First-principles data

At the DFT-r2SCAN level, FeCoPdNi (space group Pmmm) (under biaxial strain of +3% in the (100) plane, other dimensions fixed) shows an electronic DOS in a window of about ±0.2 eV centered on the Fermi energy of 0.493 states/eV per atom, a spin polarization near the Fermi level of -42.95 % and a highest spin magnetic moment among all atomic sites of 3.184 μ_B.
At the PBEsol+D3(BJ) level, GaSbP2 (space group P-4m2) shows an electronic DOS in a window of about ±0.2 eV centered on the Fermi energy of 0.521 states/eV per atom and a Fermi velocity averaged over the Fermi surface of 5.652 10⁵ m/s.
According to DFT-PBEsol, MoVTe4 (space group P-6m2) (-0.75% biaxial strain in the (0001) plane) has an electronic DOS in a window of about ±0.2 eV centered on the Fermi energy of 0.256 states/eV per atom, a spin polarization near the Fermi level of -20.92 % and a highest spin magnetic moment among all atomic sites of 0.983 μ_B.
At the WC level, rock-salt indium arsenide shows an electronic DOS in a window of about ±0.2 eV centered on the Fermi energy of 0.564 states/eV per atom, a Fermi velocity averaged over the Fermi surface of 8.462 10⁵ m/s, a modulus of rigidity (Hill average) of 29.36 GPa, a polycrystalline Young's modulus (Hill) of 77.56 GPa, a c$_{11}$ of 150.9 GPa and a c$_{12}$ of 32.88 GPa. Experiment gives InAs (F-43m) a shear modulus of 29.5 GPa (isotropic average of measured elastic constants) and a Young's modulus of 76 GPa (polycrystal).